First-principles data

PET-MAD-S 1.6 (machine-learned potential) predicts that C15 LaRh2 (lattice fixed to that of LaPt2) has a bulk modulus of 102 GPa.
PET-OMAD-S (machine-learned potential) predicts that MgS (P63mc) has a volume of 22.5 Å³ per atom. As measured, MgS (Fm-3m) has a volume of 17.61 Å³/atom (diffraction).